Calculated properties

Formula	Symmetry	System	experiment	Functional	Remark	Result
Be2MnF6	I-42m	-	-	r2SCAN+U	the magnetic order is undecided	net magnetic moment μ 0.00 μB/atom
CsRh2P2	I4/mmm	-	-	DFT-r2SCAN	-	mass density 5.96 g cm⁻³; cohesive energy E_c 4.54 eV atom⁻¹; N(E_F) 0.27 per eV per atom
Co₂SmBaO₅	P4/mmm	-	-	r2SCAN+U	4f moments left out	net magnetic moment μ 0.00 μB/atom
hexagonal barium hydride	-	-	-	r2SCAN+rVV10	-	net magnetic moment μ 0.00 μB/atom
MnRu2O6	P63/mcm	-	-	r2SCAN+U	-	heat of formation -1.34 eV atom⁻¹
RhBiTe	P2₁3	-	RhBiTe (pyrite type): density 10.61 g/cm³ (298 K, X-ray density)	DFT-PBE	-	mass density 10.13 g cm⁻³; formation energy with respect to competing phases -57 meV/atom; cohesive energy E_c 3.91 eV atom⁻¹
PdHgCs₂F₆	Fm3̄m	-	-	DFT-r2SCAN	-	mass density 6.34 g cm⁻³; formation energy with respect to competing phases 10 meV/atom; cohesive energy E_c 3.28 eV atom⁻¹
Eu₂SiN₃H	Immm	-	-	DFT-r2SCAN	-	heat of formation -0.95 eV atom⁻¹
orthorhombic neodymium cobaltite	-	-	NdCoO3 (Pm-3m): volume 10.72 Å³/atom (diffraction)	r2SCAN+U	-	mean atomic volume 10.8 Å³/atom
MnTcO3	Pnma	-	-	r2SCAN+U	-	mass density 6.21 g cm⁻³; formation energy with respect to competing phases 11 meV/atom
CoFe₂Ti	F4̄3m	-	-	DFT-PBE	-	net magnetic moment μ 1.22 μB/atom
PdEuAs	P6₃/mmc	-	-	DFT-r2SCAN	-	mass density 8.33 g cm⁻³; formation energy with respect to competing phases -69 meV/atom; cohesive energy E_c 4.21 eV atom⁻¹; N(E_F) 1.29 per eV per atom
AlTiCu₂	I4/mmm	-	AlTiCu2 (Fm-3m): volume 13.66 Å³/atom (diffraction)	DFT-r2SCAN	-	mean atomic volume 13.5 Å³/atom
CaBe2N2	Pnma	-	-	DFT-r2SCAN	-	net magnetic moment μ 0.00 μB/atom
V₂NaF₆	Pmn2₁	-	-	r2SCAN+U	-	maximum magnetic moment on an individual atom 2.10 μ_B; saturation magnetization 0.51 T; energy advantage of parallel spin alignment over the best alternative arrangement 8 meV per magnetic atom
AgC4N3	Ima2	-	-	r2SCAN+rVV10	-	heat of formation 0.51 eV atom⁻¹
orthorhombic magnesium silicon nitride	Pna2₁	-	band gap 5.6 eV (X-ray emission and absorption)	DD-r2SCANH	-	computed E_gap 6.60 eV
IrHf	P31m	-	IrHf (phase not stated): formation enthalpy -196.1 kJ/mol (crystal structure not reported)	DFT-r2SCAN	-	heat of formation -0.94 eV atom⁻¹
Ag₆Ba₂K	P6/mmm	-	-	DFT-r2SCAN	-	mass density 6.00 g cm⁻³; formation energy with respect to competing phases 42 meV/atom; cohesive energy E_c 2.62 eV atom⁻¹; N(E_F) 0.26 per eV per atom
NbRhP	Pnma	-	band gap 0 eV (C37 (Co2Si type), a metal, no gap)	DFT-r2SCAN	-	computed E_gap 0.00 eV
PdLi₄N₂	Immm	-	-	DFT-r2SCAN	-	net magnetic moment μ 0.00 μB/atom
Be₁₃Zr	Fm3̄c	-	-	r2SCAN+rVV10	-	net magnetic moment μ 0.00 μB/atom
ZnLa₂Rb₂Te₅	Cmcm	-	-	r2SCAN+rVV10	-	net magnetic moment μ 0.00 μB/atom
SnTl₄Se₂S₂	P1̄	-	-	DFT-r2SCAN	-	heat of formation -0.50 eV atom⁻¹
Be₃PN	Imma	-	-	DFT-r2SCAN	-	heat of formation -0.42 eV atom⁻¹
BeCoB	P6̄2m	-	-	DFT-r2SCAN	-	heat of formation -0.23 eV atom⁻¹
Cu₂B₃S₂	I4/m	-	-	DFT-PBE	-	computed E_gap 0.00 eV
sodium orthosilicate (Na₄SiO₄)	P4̄2₁c	-	-	DFT-r2SCAN	-	net magnetic moment μ 0.00 μB/atom
OsNb₄TaSi₂	I4/mcm	-	-	DFT-PBE	-	mass density 9.97 g cm⁻³; formation energy with respect to competing phases 139 meV/atom; cohesive energy E_c 7.12 eV atom⁻¹; N(E_F) 0.77 per eV per atom
AlMn₃TlO₈	R3m	-	-	r2SCAN+rVV10	-	heat of formation -2.15 eV atom⁻¹
BiMnTeO6	C2	-	-	r2SCAN+U	-	computed E_gap 1.41 eV
Fe₃Mn	P6₃/mmc	no spin	-	DFT-PBE	-	heat of formation 0.04 eV atom⁻¹